Q: What does revPBE+D3 give for SrGa2S4 in Fddd?
A: The lattice constant a is 12.158 Å, the lattice constant b is 20.376 Å and the lattice constant c is 20.602 Å.
When it is measured, a = 12.222, b = 20.501, c = 20.843 Å (orthorhombic layered, single crystal, 293 K, Fddd setting, single-crystal XRD, on the paper's own axes).

Q: What does revPBE give for Ba2HgS5 in Pnma?
A: The lattice constant a is 12.357 Å, the lattice constant b is 8.979 Å and the lattice constant c is 8.645 Å.
Measurements on it find a = 12.19, b = 8.677, c = 8.371 Å (293 K, diffraction, on the paper's own axes).

Q: What does r²SCAN0 give for cobalt orthosilicate in Pnma?
A: The lattice constant a is 10.213 Å, the lattice constant b is 5.983 Å and the lattice constant c is 4.765 Å.
When it is measured, a = 10.296, b = 5.998, c = 4.781 Å (diffraction, on the paper's own axes).

Q: What does vdW-DF3-opt2 give for berthierite (FeSb2S4) in Pnma?
A: The lattice constant a is 11.170 Å, the lattice constant b is 3.625 Å and the lattice constant c is 13.556 Å.
As measured, FeSb2S4 (Pnma) has a = 11.401, b = 3.758, c = 14.148 Å (diffraction, on the paper's own axes).

Q: What does r²SCAN0 give for Ni₂TiAl in Fm3̄m?
A: The lattice constant a is 5.824 Å.
As measured, it has a = 5.87 Å (Cu2AlMn type (L21)).

Q: What does DFT-HSE06 give for RbTi₂(PO₄)₃ in R3̄c?
A: The lattice constant a is 8.340 Å and the lattice constant c is 23.547 Å.
In the lab, it shows a = 8.29, c = 23.53 Å (295 K, diffraction).

Q: What does PBE0 give for chalcopyrite lithium indium telluride?
A: The lattice constant a is 6.473 Å and the lattice constant c is 12.639 Å.
When it is measured, a = 6.398, c = 12.46 Å (chalcopyrite).

Q: What does RPBE give for ferroelectric sodium nitrite?
A: The lattice constant a is 3.831 Å, the lattice constant b is 5.586 Å and the lattice constant c is 5.755 Å.
When it is measured, a = 3.665, b = 5.358, c = 5.67 Å (diffraction, on the paper's own axes).

Task: estimate the HSEsol result for NbRh₃ in Pm3̄m.
Answer: lattice constant a 3.818 Å
In experiments on it, a = 3.857 Å (diffraction).

Task: estimate the rev-vdW-DF2 result for rhombohedral chromium tribromide.
Answer: lattice constant a 6.331 Å and lattice constant c 18.259 Å
In the lab, it shows a = 6.27, c = 18.269 Å (rhombohedral layered, 300 K, hexagonal setting, X-ray powder diffraction).

Q: What does BEEF-vdW give for Na2Ti6O13 in C2/m?
A: The lattice constant a is 15.297 Å, the lattice constant b is 3.749 Å, the lattice constant c is 9.329 Å and the cell angle β is 99.33 degrees.

Q: What does DFT (LDA) give for tetragonal dimolybdenum nitride?
A: The lattice constant a is 4.190 Å and the lattice constant c is 7.912 Å.
Experimentally, Mo2N (I41/amd) has a = 4.21, c = 8.06 Å (tetragonal).

Q: What does B3LYP give for Cs2HfF6 in P-3m1?
A: The lattice constant a is 6.524 Å and the lattice constant c is 5.168 Å.
When it is measured, a = 6.39, c = 5 Å (hexagonal, powder, X-ray diffraction card).

Task: estimate the PBE+D3 result for Sr2SnS3F2 in Pnma.
Answer: lattice constant a 5.922 Å, lattice constant b 18.948 Å and lattice constant c 5.906 Å
As measured, Sr2SnS3F2 (Pnma) has a = 5.936, b = 18.842, c = 5.949 Å (diffraction, on the paper's own axes).

Task: estimate the r²SCAN-L result for orthorhombic CsPbBr3 in Pnma.
Answer: lattice constant a 8.494 Å, lattice constant b 11.790 Å and lattice constant c 8.036 Å
Experiment gives it a = 5.874 Å (perovskite, on the paper's own axes).

Q: What does MS2 give for gamma-nickel orthosilicate?
A: The lattice constant a is 8.034 Å.
Measurements on Ni2SiO4 (Fd-3m) find a = 8.02 Å (spinel, high-pressure phase).